DFT results

Formula & Symmetry & System & Method & Remark & ω$_{max}$(Γ) [cm^-1] & measured \\
\hline
BN & Fmm2 & [001] axis strained uniaxially by -2% & rev-vdW-DF2 & without LO-TO splitting & 1398 & unstrained BN (hexagonal, AA' stacking, P63/mmc): highest zone-centre phonon = 1366 cm⁻¹ (Raman spectroscopy) \\
ordered InSb$_{0.75}$P$_{0.25}$ & P$\bar{4}$3m & [110] axis strained uniaxially by -1.5% & MACE-MPA-0+D3(BJ) (machine-learned potential) & without LO-TO splitting & 292 & - \\
InScAl$_{2}$S$_{6}$ & Cm & - & MACE-MPA-0+D3(BJ) (machine-learned potential) & without LO-TO splitting & 428 & - \\
Ca$_{2}$TiNbO$_{6}$ & P4/mmm & - & PBEsol & without LO-TO splitting & 721 & - \\
LaIrSi$_{3}$ & I4mm & biaxial ε$_{∥}$ = -2%, (001) plane & r²SCAN & without LO-TO splitting & 386 & - \\
cubic BaTiO3 & Pm-3m & +1% uniaxial strain along [110], other dimensions held & r²SCAN & without LO-TO splitting & 470 & unstrained BaTiO3 (P4mm): highest zone-centre phonon = 519 cm⁻¹ (polycrystal, Raman) \\
rutile-type ZrO$_{2}$ & - & - & PBEsol & without LO-TO splitting & 769 & ZrO2 (monoclinic, P21/c): highest zone-centre phonon = 757 cm⁻¹ (highest Raman-active mode, Raman spectroscopy) \\
orthorhombic LaScO$_{3}$ & - & under uniaxial strain of +4.5% in the [100] direction, other dimensions fixed & MACE-MPA-0 (machine-learned potential) & without LO-TO splitting & 580 & - \\
CdI2-type HfS$_{2}$ & - & -3% (0001) biaxial strain, out-of-plane dimension fixed & PBE+D3(BJ) & without LO-TO splitting & 352 & unstrained HfS2 (1T, P-3m1): highest zone-centre phonon = 337.4 cm⁻¹ (single crystal, 300 K, Raman scattering) \\
MgGeN$_{2}$ & R$\bar{3}$m & biaxial ε$_{∥}$ = -1%, (0001) plane & MACE-MPA-0+D3(BJ) (machine-learned potential) & without LO-TO splitting & 659 & - \\
Cd$_{2}$Zn$_{2}$Se$_{2}$TeS & P3m1 & with the lattice vectors of Hg$_{2}$Zn$_{2}$Se$_{2}$TeS & PBEsol & without LO-TO splitting & 300 & - \\
Na3SbS3 & R3c & - & PET-OMAD-S (machine-learned potential) & without LO-TO splitting & 326 & Na3SbS3 (P213): highest zone-centre phonon = 334 cm⁻¹ (powder, FT-Raman) \\
TiO$_{2}$ & P3$_{2}$21 & +1.6% (0001) biaxial strain, out-of-plane dimension fixed & GFN1-xTB (tight binding) & without LO-TO splitting & 805 & unstrained TiO2 (rutile, P42/mnm): highest zone-centre phonon = 826 cm⁻¹ (B2g, highest Raman-active mode) \\
ordered Al$_{0.25}$Ga$_{0.75}$Bi & P$\bar{4}$3m & - & PBEsol & without LO-TO splitting & 275 & - \\
cubic K$_{3}$Sb & - & - & PET-MAD-S 1.6 (machine-learned potential) & without LO-TO splitting & 119 & - \\
LiBaAs & P$\bar{6}$m2 & +2.4% (0001) biaxial strain, out-of-plane dimension fixed & RPBE & without LO-TO splitting & 301 & - \\